First-principles data

Within PBEsol+SOC, cubic Sc2TiAl (Fm-3m, cubic) is found to have a DOS within ~0.2 eV of E_F of 1.090 states/eV per atom, a maximum local spin moment of 1.379 μB and a largest absolute orbital contribution to an atom's magnetic moment of 0.018 μB.
Within revTPSS, trigonal Be3Hg2ZnSe6 (P3m1, trigonal) is found to have a calculated E_g (direct) of 0.165 eV.
Within LDA, hexagonal Ti2ZrAl6 (P6/mmm, hexagonal) is found to have a DOS within ~0.2 eV of E_F of 0.786 states/eV per atom.
rhombohedral ScBiS3 (R3c, rhombohedral) (+1.6% uniaxial strain along [1-100]) was studied in PBEsol, where its elastic strain energy equals 1.131 meV atom⁻¹ and its uniaxial stress (tension positive) equals 0.979 GPa.
rhombohedral NiPtH6 (R-3, rhombohedral) was studied in PBEsol, where its volume equals 7.0 A^3/atom.
Within MS2, trigonal ordered Ga0.25Al0.75As0.75Sb0.25 (P3m1, trigonal) (+2.4% biaxial strain in the (0001) plane, other dimensions held) is found to have an elastic strain energy of 14.13 meV atom⁻¹ and a half-trace of the in-plane stress tensor (compression negative) of 3.702 GPa.
Within RPA@r2SCAN, rhombohedral CuInSiGeO6 (R3, rhombohedral) is found to have an alloy formation enthalpy from the R3 parent compounds CuInGe2O6 and CuInSi2O6 of 4.184 meV atom⁻¹.
Within r²SCAN, CaGe4O9 (C2) (+1% biaxial strain in the (010) plane) is found to have a wavenumber of the lowest-lying optical phonon at the Brillouin zone centre (negative if imaginary) of 99.13 cm^-1, an average electronic part of the relative permittivity of 3.282 and a directionally averaged long-wavelength refractive index of 1.812.
rhombohedral CsRb2Au3Sb2 (R-3m, rhombohedral) was studied in HSE06 (remark: doubtful), where its electron effective mass equals 0.34 mₑ.
cubic ScIr2In (Fm-3m, cubic) was studied in HSEsol, where its calculated bandgap equals 0.00 eV.
TaNb2WP4 (Pmm2) was studied in PET-OMat-S (machine-learned potential), where its formation enthalpy equals -0.82 eV/atom.
Within PET-OMat-S (machine-learned potential), tetragonal ordered Ta0.5Nb0.5Ni2Al3 (I4/mmm, tetragonal) (remark: without LO-TO splitting) is found to have an ω_max(Γ) of 345 cm^-1.
Within HSE06, tetragonal Sr4AsBiO (I4mm, tetragonal) (on the lattice of Sr4SbBiO) is found to have a calculated bandgap of 1.60 eV.
Within r²SCAN, Ga5Sc3N8 (P3m1) is found to have a calculated E_g (direct) of 2.607 eV.
Within rev-vdW-DF2, FePdP (P4/nmm) (remark: doubtful) is found to have a formation enthalpy of -0.53 eV/atom.
tetragonal Al2SnSe (I-42d, tetragonal) (+2% biaxial strain in the (110) plane) was studied in r²SCAN (remark: doubtful), where its low-frequency dielectric constant equals 14.6.
cubic beryllium peroxide (Pa-3, cubic) was studied in r²SCAN, where its formation enthalpy equals -1.56 eV/atom.
Within r²SCAN, hexagonal AuGaO2 (P63/mmc, hexagonal) (remark: doubtful) is found to have a wavenumber of the lowest-lying optical phonon at the Brillouin zone centre (negative if imaginary) of 47.54 cm^-1.
Within PBEsol, tetragonal MgMoRu2 (P4/mmm, tetragonal) (remark: without LO-TO splitting) is found to have an ω_max(Γ) of 335 cm^-1.
Ga2Al2AsBi3 (P3m1) was studied in optPBE-vdW, where its formation enthalpy equals -0.03 eV/atom.
Within r²SCAN, tetragonal CoAl4 (I4/mmm, tetragonal) is found to have a wavenumber of the lowest-lying optical phonon at the Brillouin zone centre (negative if imaginary) of 98.65 cm^-1.
Within HSE06+D3, InGaSe2 (P3m1) (at 2 GPa) is found to have a calculated E_g (direct) of 1.276 eV.
Within r²SCAN, tetragonal TiPt8 (I4/mmm, tetragonal) is found to have a length of lattice vector a of 8.350 Å, a c-axis length of 3.912 Å, a D_calc of 19.59 g/cm^3 and an average nearest-neighbour interatomic distance of 2.726 Å. As measured, it has a = 8.312, c = 3.897 Å (diffraction).
Within r²SCAN, monoclinic Li4Sr3SnPbN6 (Cm, monoclinic) (remark: without LO-TO splitting) is found to have an ω_max(Γ) of 682 cm^-1.
Within HSE06, orthorhombic La2CuSbS5 (Ima2, orthorhombic) is found to have a length of lattice vector a of 13.28 Å, a cell parameter along the b axis of 7.574 Å, a c-axis length of 7.695 Å, a D_calc of 5.351 g/cm^3 and an average nearest-neighbour interatomic distance of 2.492 Å. In experiments on it, a = 13.382, b = 7.558, c = 7.635 Å (single crystal, 293 K, single-crystal X-ray diffraction, on the paper's own axes).
Within N12, trigonal CsRb2Br3 (P-3m1, trigonal) is found to have an electron effective mass of 0.39 mₑ.
Within HSE06, tetragonal TiNiPd2 (P4/mmm, tetragonal) (at 3 GPa) (remark: without LO-TO splitting) is found to have an ω_max(Γ) of 240 cm^-1.
Within r²SCAN, monoclinic ZrSnPtTe6 (Cm, monoclinic) (remark: doubtful: it includes the strain energy of another functional's geometry) is found to have a formation enthalpy of -0.50 eV/atom.
tetragonal MgPdZn2 (P4/mmm, tetragonal) was studied in r²SCAN, where its wavenumber of the lowest-lying optical phonon at the Brillouin zone centre (negative if imaginary) equals 115.9 cm^-1, its phonon-induced electrical resistivity parallel to the basal plane at 300 K equals 6.177 μΩ cm, its phonon-limited resistivity along the c axis at 300 K equals 7.872 μΩ cm, its electron-phonon mass enhancement parameter λ equals 0.383 and its mean free path of electrons at 300 K equals 13.60 nm.
Within MVS, tetragonal Ag2CdSiS4 (I-42m, tetragonal) is found to have an electron effective mass of 0.25 mₑ.
monoclinic Cu2ZnSnSeTe3 (Cm, monoclinic) (+3% biaxial strain in the (001) plane, other dimensions held) was studied in r2SCAN-L, where its DOS within ~0.2 eV of E_F equals 0.092 states/eV per atom.
trigonal ordered In0.375Ga0.625N (P3m1, trigonal) was studied in PET-OMat-S (machine-learned potential), where its volume equals 13.4 A^3/atom.